First-principles data

Na₇Ag₅Sb₄O₁₆ (P2) | r²SCAN | unit-cell edge length a: 6.803 Å | b: 6.986 Å | cell parameter along the c axis: 8.801 Å | density: 5.730 g/cm³ | avg. NN distance rNN: 2.104 Å | β angle of the conventional unit cell: 90.06 deg
Ba₂FeCu₃Ga₁₀ (Cm), at 10 GPa | r²SCAN | unit-cell edge length a: 10.45 Å | b: 6.903 Å | cell parameter along the c axis: 7.959 Å | density: 7.610 g/cm³ | avg. NN distance rNN: 2.451 Å | shortest Cu–neighbor distance in the first coordination shell: 2.297 Å
Mg₆SnAl (P4/mmm) | r²SCAN | unit-cell edge length a: 4.407 Å | cell parameter along the c axis: 8.776 Å | density: 2.841 g/cm³ | avg. NN distance rNN: 3.074 Å | shortest Mg–neighbor distance in the first coordination shell: 3.060 Å | largest Mg–ligand distance in the first coordination shell: 3.159 Å
CsRbNa₂Cd₂O₄ (C2), +2.4% biaxial strain in the (001) plane | r²SCAN | unit-cell edge length a: 7.440 Å | b: 10.54 Å | cell parameter along the c axis: 6.107 Å | density: 4.817 g/cm³ | avg. NN distance rNN: 2.421 Å | shortest Cd–neighbor distance in the first coordination shell: 2.235 Å
NbNi₈ (I4/mmm) | GGA-PBEsol | unit-cell edge length a: 7.481 Å | cell parameter along the c axis: 3.542 Å | density: 9.422 g/cm³ | avg. NN distance rNN: 2.454 Å | shortest Nb–neighbor distance in the first coordination shell: 2.518 Å | largest Nb–ligand distance in the first coordination shell: 2.526 Å
Ba₃Mg₂Cu₂As₄ (P-3m1), +2% uniaxial strain along [11-20] | HSE | unit-cell edge length a: 4.431 Å | cell parameter along the c axis: 16.80 Å | density: 5.099 g/cm³ | avg. NN distance rNN: 2.810 Å | shortest Mg–neighbor distance in the first coordination shell: 2.682 Å | largest Mg–ligand distance in the first coordination shell: 2.706 Å
BaYCo₄P₄ (P4/mmm), at 3 GPa | r²SCAN | unit-cell edge length a: 3.711 Å | cell parameter along the c axis: 11.02 Å | density: 6.412 g/cm³ | avg. NN distance rNN: 2.374 Å | ⟨dNN⟩ (Co site, 4-fold coordination): 2.200 Å
HfZrTi₂Se₂Te₆ (Pm) | rev-vdW-DF2 | unit-cell edge length a: 6.581 Å | b: 3.784 Å | cell parameter along the c axis: 13.01 Å | density: 6.607 g/cm³ | avg. NN distance rNN: 2.701 Å | β angle of the conventional unit cell: 90.03 deg
Pd₂Si₅GeP₄ (P1) | HSE | unit-cell edge length a: 4.864 Å | b: 5.544 Å | cell parameter along the c axis: 8.093 Å | density: 4.415 g/cm³ | avg. NN distance rNN: 2.298 Å | shortest Si–neighbor distance in the first coordination shell: 2.240 Å
W3MoSe4Te4 (Pm), +3% biaxial strain in the (001) plane | r2SCAN+D3(BJ) | unit-cell edge length a: 6.286 Å | b: 3.486 Å | cell parameter along the c axis: 13.49 Å | density: 8.280 g/cm³ | avg. NN distance rNN: 2.638 Å | shortest W–neighbor distance in the first coordination shell: 2.509 Å
Cs₂CrClBr₅ (I4mm), +1.2% biaxial strain in the (001) plane | r²SCAN | unit-cell edge length a: 7.313 Å | cell parameter along the c axis: 11.30 Å | density: 4.136 g/cm³ | avg. NN distance rNN: 2.724 Å | shortest Cr–neighbor distance in the first coordination shell: 2.328 Å | largest Cr–ligand distance in the first coordination shell: 2.530 Å
LaPb₂TaO₆ (I4/m), at 6 GPa | HSE | unit-cell edge length a: 5.853 Å | cell parameter along the c axis: 8.595 Å | density: 9.364 g/cm³ | avg. NN distance rNN: 2.135 Å | ⟨dNN⟩ (La site, 6-fold coordination): 2.341 Å
Ti3NbCoAl5 (P4mm), -2% uniaxial strain along [001] | r²SCAN | unit-cell edge length a: 2.828 Å | cell parameter along the c axis: 18.83 Å | density: 4.744 g/cm³ | avg. NN distance rNN: 2.704 Å | shortest Co–neighbor distance in the first coordination shell: 2.435 Å | largest Co–ligand distance in the first coordination shell: 2.439 Å
Ti₂TaMoCo₁₂ (Fmm2), at 2.5 GPa | GGA-PBEsol | unit-cell edge length a: 8.040 Å | b: 10.04 Å | cell parameter along the c axis: 8.860 Å | density: 10.03 g/cm³ | avg. NN distance rNN: 2.447 Å | shortest Ti–neighbor distance in the first coordination shell: 2.500 Å
HgSnSeTe (P6₃mc), at 3 GPa | r2SCAN+rVV10 | unit-cell edge length a: 4.119 Å | cell parameter along the c axis: 16.28 Å | density: 7.301 g/cm³ | avg. NN distance rNN: 2.707 Å | shortest Hg–neighbor distance in the first coordination shell: 2.610 Å | largest Hg–ligand distance in the first coordination shell: 2.736 Å
monoclinic Cu2SiS3 (Cc), at 10 GPa | HSE | unit-cell edge length a: 6.132 Å | b: 10.89 Å | cell parameter along the c axis: 6.097 Å | density: 4.310 g/cm³ | avg. NN distance rNN: 2.127 Å | shortest S–neighbor distance in the first coordination shell: 2.054 Å [expt.: Cu2SiS3 (low-temperature form, Cc): a = 5.29, c = 10.156 Å (298 K, on the paper's own axes); Cu2SiS3 (low-temperature, Cc) at ambient pressure: density = 3.63 g/cm³]
Li₆TiFe₅O₁₂ (C2) | PBE+U | unit-cell edge length a: 5.120 Å | b: 9.122 Å | cell parameter along the c axis: 10.04 Å | β angle of the conventional unit cell: 90.40 deg
In₂S₃ (R-3c), -1% uniaxial strain along [11-20] | HSE | unit-cell edge length a: 6.594 Å | cell parameter along the c axis: 17.71 Å | density: 4.906 g/cm³ | avg. NN distance rNN: 2.551 Å | shortest In–neighbor distance in the first coordination shell: 2.548 Å | largest In–ligand distance in the first coordination shell: 2.718 Å [expt.: unstrained In2S3 (R-3c): a = 6.561, c = 17.57 Å (diffraction); unstrained In2S3 (β, I41/amd): density = 4.61 g/cm³]
Ca₂TeCl₂ (P-3m1) | r2SCAN+D3(BJ) | unit-cell edge length a: 4.499 Å | cell parameter along the c axis: 7.882 Å | density: 3.349 g/cm³ | avg. NN distance rNN: 2.882 Å
SnGe (C2/m), +1.6% biaxial strain in the (001) plane | r²SCAN | unit-cell edge length a: 14.53 Å | b: 4.403 Å | cell parameter along the c axis: 7.454 Å | density: 5.418 g/cm³ | avg. NN distance rNN: 2.579 Å | shortest Sn–neighbor distance in the first coordination shell: 2.672 Å
Ti2Ru4Ni2Al3Si (I4mm), -2% biaxial strain in the (001) plane | r²SCAN | unit-cell edge length a: 4.184 Å | cell parameter along the c axis: 17.51 Å | density: 7.869 g/cm³ | avg. NN distance rNN: 2.515 Å | shortest Al–neighbor distance in the first coordination shell: 2.500 Å | largest Al–ligand distance in the first coordination shell: 3.043 Å
HfZrO₂Se₂ (Pmm2), at 2 GPa | GGA-PBEsol | unit-cell edge length a: 3.910 Å | b: 3.920 Å | cell parameter along the c axis: 7.502 Å | density: 6.638 g/cm³ | avg. NN distance rNN: 2.207 Å | shortest Hf–neighbor distance in the first coordination shell: 1.965 Å
In3Co3V2O14 (Cm) | PBE+U | unit-cell edge length a: 10.70 Å | b: 17.29 Å | cell parameter along the c axis: 3.405 Å | β angle of the conventional unit cell: 90.10 deg
MoPdPt (Cmmm) | r²SCAN | unit-cell edge length a: 3.890 Å | b: 11.93 Å | cell parameter along the c axis: 3.897 Å | density: 14.60 g/cm³ | avg. NN distance rNN: 2.733 Å
rhombohedral graphite (C) (R-3m), at 2 GPa | r2SCAN+rVV10 | unit-cell edge length a: 2.453 Å | cell parameter along the c axis: 9.651 Å | density: 2.379 g/cm³ | avg. NN distance rNN: 1.416 Å | shortest C–neighbor distance in the first coordination shell: 1.416 Å | largest C–ligand distance in the first coordination shell: 1.416 Å [expt.: C (graphite, rhombohedral (β), R-3m) at ambient pressure: a = 2.46, c = 10.1 Å (hexagonal axes); C (phase not stated) at ambient pressure: density = 2200 kg/m³ (293 K, solid carbon)]
MgHF (Pmn2₁) | HSE | unit-cell edge length a: 3.025 Å | b: 4.585 Å | cell parameter along the c axis: 4.577 Å | density: 2.318 g/cm³ | avg. NN distance rNN: 1.963 Å
MgCdPbHgSe₄ (I-4), at 4.5 GPa | HSE | unit-cell edge length a: 6.113 Å | cell parameter along the c axis: 12.17 Å | density: 6.282 g/cm³ | avg. NN distance rNN: 2.581 Å | shortest Se–neighbor distance in the first coordination shell: 2.512 Å | largest Se–ligand distance in the first coordination shell: 2.864 Å
Ta₃Ru₄Cu (Pmmm), +1% uniaxial strain along [001] | r²SCAN | unit-cell edge length a: 3.216 Å | b: 4.311 Å | cell parameter along the c axis: 8.733 Å | density: 13.86 g/cm³ | avg. NN distance rNN: 2.632 Å | shortest Ta–neighbor distance in the first coordination shell: 2.563 Å
In₂Al₅Sb₆As (R3m), -1.5% biaxial strain in the (0001) plane | HSE | unit-cell edge length a: 4.323 Å | cell parameter along the c axis: 76.04 Å | density: 4.736 g/cm³ | avg. NN distance rNN: 2.651 Å | shortest As–neighbor distance in the first coordination shell: 2.589 Å | largest As–ligand distance in the first coordination shell: 2.644 Å
Ti₂Ta₂Nb₂C₃ (C2/m), -0.75% biaxial strain in the (001) plane | r²SCAN | unit-cell edge length a: 10.82 Å | b: 3.107 Å | cell parameter along the c axis: 7.576 Å | density: 9.234 g/cm³ | avg. NN distance rNN: 2.146 Å | shortest Ta–neighbor distance in the first coordination shell: 2.170 Å
NaMnPO₅ (P-1) | r²SCAN | unit-cell edge length a: 5.265 Å | b: 5.266 Å | cell parameter along the c axis: 6.803 Å | density: 3.796 g/cm³ | avg. NN distance rNN: 1.686 Å | shortest P–neighbor distance in the first coordination shell: 1.539 Å
SnSi₇C₂ (Cm), +0.8% biaxial strain in the (001) plane | r²SCAN | unit-cell edge length a: 12.08 Å | b: 3.653 Å | cell parameter along the c axis: 8.899 Å | density: 3.283 g/cm³ | avg. NN distance rNN: 2.124 Å | shortest Si–neighbor distance in the first coordination shell: 1.911 Å